Calculated properties

With PBE+D3, we obtain for a (10-10) thin film of zinc telluride (~11 Å thick, outermost Te replaced by Se) an ionization potential of 5.39 eV.
With GGA-PBEsol, we obtain for the (100) surface of Zn5S4Te (I-4m2) (3.9 Å film) (remark: doubtful: the cells may differ in a second way, such as a distortion that only some of them made, so their differences needn't come from the stated change) an ionization potential of 4.93 eV.
With r²SCAN+rVV10, we obtain for a freestanding sheet of rhombohedral tungsten disulphide (4L) (remark: doubtful) an ionization potential of 5.11 eV. When WS2 (R3m) is measured, the ionisation energy is 5.74 eV (film, 1 layer).
With HSE06@PBE, we obtain for the (100) surface plane of orthorhombic Cd3SSeTe (Imm2) (thickness t = 6.6 Å) an ionization potential of 5.87 eV.